crystal, space group, case, theory, remark, result, experiment
Cd6Se5Te, No. 8, +2.25% (010) biaxial strain, r2SCAN meta-GGA, -, calculated smallest direct gap 0.576 eV, -
Ta2NS, No. 38, [010] axis strained uniaxially by +1.2%, DFT (PBE), -, density of states within about 0.4 eV of the Fermi level 0.435 states/eV per atom, -
beta-Sn, I41/amd, -0.8% uniaxial strain along [110], GFN1-xTB (tight binding), -, volume 22.2 Å³/atom, "unstrained Sn (I41/amd): volume 27.06 Å³/atom (298 K, diffraction)"
ScInN2, P-6m2, -, SCAN, -, hole mass (harmonic mean over directions) 0.607 m_e, -
Mo4VSi10, No. 139, -, DFT (PBEsol), -, formation energy -0.59 eV/atom, -
Li6Mn5O12, C2, -, r2SCAN meta-GGA, -, largest spin moment on one atom 3.580 μB, -
VHfN2, No. 123, -, SevenNet-0 (machine-learned potential), -, lowest optical phonon at the zone centre (negative if imaginary) -213.6 cm⁻¹, -
CaF2-type cobalt disilicide, -, -, DFT (PBEsol), -, lowest optical phonon at the zone centre (negative if imaginary) 340.6 cm⁻¹, -
Re2S3Se, Pm, -, PBE+D3(BJ), -, formation energy -0.43 eV/atom, -
B1 magnesia, -, [110] axis strained uniaxially by +1.5%, CHGNet 0.3.0 (machine-learned potential), -, "energy relative to the unstrained cell 1.343 meV/atom; uniaxial stress, positive in tension 2.953 GPa", -
Cd4SeTe3, P3m1, "+2% biaxial strain in the (0001) plane, other dimensions held", DFT (PBEsol), -, mean electron effective mass 0.04 m_e, -
gold monobromide, -, "isolated sheet, biaxial in-plane strain ε = +1%", SevenNet-l3i5 (machine-learned potential), doubtful: it relaxed to a cell whose proportions differ from the given one's by over 8%, "energy relative to the unstrained cell 0.480 meV/atom; mean in-plane stress, positive in tension 0.151 N/m", -
InAlPAs, Pmm2, -, PET-OMat-S (machine-learned potential), -, formation energy -0.37 eV/atom, -
Sn2MgCdO6, No. 146, +2.4% (11-20) biaxial strain, DFT (PBE), doubtful, hole mass (harmonic mean over directions) 2.294 m_e, -
TiCoNi2Al2, Amm2, +0.8% uniaxial strain along [010], EAM (force field), doubtful: it relaxed to a cell whose proportions differ from the given one's by over 8%, "energy relative to the unstrained cell 0.182 meV/atom; uniaxial stress, positive in tension 0.527 GPa", -
GeSiS4, No. 82, -, WC, -, hole mass (harmonic mean over directions) 1.168 m_e, -
wurtzite SiGe, -, [1-100] axis strained uniaxially by -0.75%, DFT-LDA, -, lowest optical phonon at the zone centre (negative if imaginary) 71.98 cm⁻¹, -
4H-silicon carbide, No. 186, -0.8% (0001) biaxial strain, DFT (PBE), -, mean electron effective mass 0.35 m_e, "unstrained SiC (4H, P63mc): electron mass 0.36 m_e (conductivity)"
AgLi3Cl3Br, No. 107, [110] axis strained uniaxially by -2%, DFT (PBE), -, static dielectric constant 11.8, -
Ti2Si2N4SO, Cm, -0.5% biaxial strain in the (001) plane, DFT (PBE), -, volume 13.3 Å³/atom, -
Co4GeSi3, No. 146, -1.5% (0001) biaxial strain, SevenNet-0 (machine-learned potential), -, volume 11.1 Å³/atom, -
BrF3, Cmc21, "+3% uniaxial strain along [001], other dimensions held", DFT-LDA, -, calculated band gap 2.11 eV, -
2H-MoS2, P63/mmc, at 1 GPa, DFT-LDA, -, shear modulus (Hill average) 53.75 GPa; Young's modulus (Hill average) 131.4 GPa; elastic constant C11 260.0 GPa; elastic constant C12 67.17 GPa; elastic constant C13 19.35 GPa, "MoS2 (P63/mmc) at ambient pressure: Young's modulus 200 GPa (bulk, approximate), C11 238 GPa (from neutron phonon dispersion), C13 23 GPa"
Ti2ZrPb3O9, No. 25, -, DFT (PBEsol), -, volume 13.3 Å³/atom, -